HfTi3N4 (space group Pm-3m) was studied in LDA, where its near-Fermi-level density of states (DOS, window half-width ≈ 0.2 eV) equals 0.409 states/eV per atom, its G_H equals 199.4 GPa, its E_VRH equals 491.3 GPa, its elastic constant C11 equals 687.9 GPa, its elastic constant C12 equals 113.9 GPa and its elastic constant C44 equals 155.8 GPa. Within LDA, Mn2CsP2 (space group I4/mmm, tetragonal) is found to have a near-Fermi-level density of states (DOS, window half-width ≈ 0.2 eV) of 0.629 states/eV per atom, a spin polarization near the Fermi level of -65.77 % and a max. atomic spin moment m_s of 1.942 μB. Experiment gives it an ordered moment of 2.94 μB (for Mn, 3.5 K, neutron powder diffraction). B1 YSe was studied in PW91, where its near-Fermi-level density of states (DOS, window half-width ≈ 0.2 eV) equals 0.521 states/eV per atom and its average v_F equals 8.112 10⁵ m/s. C54 TiSi2 (space group Fddd) was studied in PBE, where its near-Fermi-level density of states (DOS, window half-width ≈ 0.2 eV) equals 0.356 states/eV per atom. Ag2Na3 (space group P4/mmm, tetragonal) (at a pressure of 4 GPa) was studied in LDA, where its near-Fermi-level density of states (DOS, window half-width ≈ 0.2 eV) equals 0.267 states/eV per atom. Within PBE, SiC (space group P3m1, trigonal) is found to have a near-Fermi-level density of states (DOS, window half-width ≈ 0.2 eV) of 0.167 states/eV per atom. Within PBE, MoTiC (space group P3m1, trigonal) is found to have a near-Fermi-level density of states (DOS, window half-width ≈ 0.2 eV) of 0.621 states/eV per atom and an average v_F of 2.053 10⁵ m/s. Ni2CoSi6 (space group P-3m1, trigonal) (biaxially strained by -0.75% in the (0001) plane) was studied in revPBE, where its near-Fermi-level density of states (DOS, window half-width ≈ 0.2 eV) equals 0.206 states/eV per atom, its elastic strain energy equals 1.514 meV atom⁻¹ and its average in-plane stress (tensile positive) equals -2.461 GPa. TaNbNi2Al4 (space group Cm) (at 2.5 GPa) was studied in WC, where its near-Fermi-level density of states (DOS, window half-width ≈ 0.2 eV) equals 0.751 states/eV per atom. Within PBE, a 2D sheet of TiHfSe2Te2 (in-plane uniaxial ε = +1.2%, ⊥ shortest lattice translation) is found to have a near-Fermi-level density of states (DOS, window half-width ≈ 0.2 eV) of 0.262 states/eV per atom, an elastic strain energy of 1.001 meV atom⁻¹ and a 2D uniaxial stress σ (positive in tension) of 0.603 N/m. Within r2SCAN+rVV10, Ta2AsP (space group Imm2, orthorhombic) is found to have a near-Fermi-level density of states (DOS, window half-width ≈ 0.2 eV) of 0.128 states/eV per atom. CuO2 (space group Cmcm, orthorhombic) was studied in PBE+D3(BJ), where its near-Fermi-level density of states (DOS, window half-width ≈ 0.2 eV) equals 0.742 states/eV per atom. Ga4NPSb2 (space group R3m, rhombohedral) (at a pressure of 1 GPa) was studied in PBE, where its near-Fermi-level density of states (DOS, window half-width ≈ 0.2 eV) equals 0.156 states/eV per atom. Within r2SCAN, W2TaCN2 (space group Amm2, orthorhombic) (with the lattice vectors of VW2CN2) is found to have a near-Fermi-level density of states (DOS, window half-width ≈ 0.2 eV) of 0.311 states/eV per atom. Within r2SCAN, MoHfN2 (space group P-3m1, trigonal) is found to have a near-Fermi-level density of states (DOS, window half-width ≈ 0.2 eV) of 0.278 states/eV per atom and an average v_F of 3.887 10⁵ m/s. SnAuRhMn (space group F-43m, cubic) (at a pressure of 15 GPa) was studied in PBE, where its near-Fermi-level density of states (DOS, window half-width ≈ 0.2 eV) equals 0.564 states/eV per atom, its average v_F equals 5.347 10⁵ m/s, its spin polarization near the Fermi level equals -25.05 % and its max. atomic spin moment m_s equals 3.501 μB.